{"compound": "ZnCu3O4", "space_group": "P-43n, no. 218", "method": "DFT-r2SCAN", "V/N [Å^3/atom]": 10.1}
{"compound": "TiPdO4", "space_group": "P2/c, no. 13", "method": "r2SCANh", "V/N [Å^3/atom]": 10.3}
{"compound": "V17Ti7O56", "space_group": "P-1, no. 2", "method": "r2SCAN+U", "V/N [Å^3/atom]": 15.5}
{"compound": "NaPb2BiTeSe3", "space_group": "Pmmm", "method": "r2SCAN+rVV10", "V/N [Å^3/atom]": 28.6}
{"compound": "Sn5Mn9Nb4TaTi", "space_group": "I-4, no. 82", "method": "DFT-r2SCAN", "V/N [Å^3/atom]": 16.6}
{"compound": "IrCu2Sr2O5", "space_group": "P-1, no. 2", "method": "DFT-r2SCAN", "V/N [Å^3/atom]": 13.2}
{"compound": "cobalt bromide (CoBr2)", "space_group": "P4_2/nmc, no. 137", "method": "r2SCAN+U", "V/N [Å^3/atom]": 29.9}
{"compound": "La3SbTe3", "space_group": "R3c, no. 161", "method": "r2SCAN+rVV10", "V/N [Å^3/atom]": 32.4}
{"compound": "silica (SiO2)", "space_group": "Pnma, no. 62", "measured": "SiO2 (P3221): volume = 13.03 Å³/atom (diffraction)", "method": "DFT-r2SCAN", "V/N [Å^3/atom]": 8.4}
{"compound": "AlZnAgO3", "space_group": "P2_1, no. 4", "method": "DFT-r2SCAN", "V/N [Å^3/atom]": 12.3}
{"compound": "OsBa2C2", "space_group": "Immm, no. 71", "method": "DFT-r2SCAN", "V/N [Å^3/atom]": 21.2}
{"compound": "GaZnPt4Mn2", "space_group": "P4/mmm, no. 123", "method": "DFT-r2SCAN", "V/N [Å^3/atom]": 14.6}
{"compound": "MoTa2N5", "space_group": "Pnn2, no. 34", "method": "DFT-r2SCAN", "V/N [Å^3/atom]": 12.6}
{"compound": "niobium trifluoride (NbF3)", "space_group": "I4/m, no. 87", "method": "DFT-r2SCAN", "V/N [Å^3/atom]": 16.5}
{"compound": "NiSc2O4", "space_group": "Fd-3m", "method": "r2SCAN+U", "V/N [Å^3/atom]": 11.9}
{"compound": "NbIn5Al", "space_group": "Pmm2", "method": "DFT-r2SCAN", "V/N [Å^3/atom]": 23.6}
{"compound": "LiAgF4", "space_group": "C2/c", "method": "DFT-r2SCAN", "V/N [Å^3/atom]": 12.0}
{"compound": "Ga2PtTe4", "space_group": "P2_1/m, no. 11", "method": "r2SCAN+rVV10", "V/N [Å^3/atom]": 28.8}
{"compound": "ZnSi2O5", "space_group": "P6/mmm, no. 191", "method": "DFT-r2SCAN", "V/N [Å^3/atom]": 17.1}
{"compound": "Hg3Sb2Se3", "space_group": "R3m", "method": "r2SCAN+D4", "V/N [Å^3/atom]": 29.4}
{"compound": "Y6Rh5Cu", "space_group": "Cmmm", "method": "DFT-r2SCAN", "V/N [Å^3/atom]": 20.1}
{"compound": "Ir3CoU2", "space_group": "P6_3/mmc, no. 194", "method": "DFT-r2SCAN", "V/N [Å^3/atom]": 17.2}
{"compound": "BeBaSiO4", "space_group": "P6_3, no. 173", "method": "r2SCAN+rVV10", "V/N [Å^3/atom]": 12.8}
{"compound": "RuCrTe3", "space_group": "Pm, no. 6", "method": "r2SCAN+rVV10", "V/N [Å^3/atom]": 23.4}